| Crystal | Space group | Case | Functional | Remark | Result | measured |
|---|---|---|---|---|---|---|
| intermetallic Er₃Ni₄Sn₄ | I4̄3m | - | GGA-PBE | - | cell volume per atom 20 Å3/atom | - |
| GaAl₅N₆ (gallium aluminum nitride) | Cm | - | r²SCAN | doubtful: it includes the strain energy of another functional's geometry | ΔEf -1.4 eV per atom | - |
| Sb₃Te₄ | P6₃/m | - | MACE-MPA-0 (machine-learned potential) | - | cell volume per atom 35 Å3/atom | - |
| Mg3SnZn2O6 | Cm | - | GGA-PBEsol | - | cell volume per atom 13 Å3/atom | - |
| rock-salt LaAs | - | - | HSE06+D3(BJ)+SOC | - | computed band-gap energy 0.0 eV | - |
| rock-salt TiN | Fm3̄m | at p = 3 GPa | PET-OMAD-S (machine-learned potential) | - | cell volume per atom 9 Å3/atom | TiN (Fm-3m) at ambient pressure: volume = 9.51 Å³/atom (diffraction) |
| GdPt2AgZn2 | Imm2 | +1.2% biaxial strain in the (001) plane | GGA-PBE | - | longest center-to-vertex distance in the Zn coordination polyhedron 3.282 Å; ε⊥ (normal to the (001) plane) -1.167 % | - |
| LaYSe₃ (lanthanum yttrium selenide) | P3m1 | - | SCAN | - | effective mass of electrons 0.56 mₑ | - |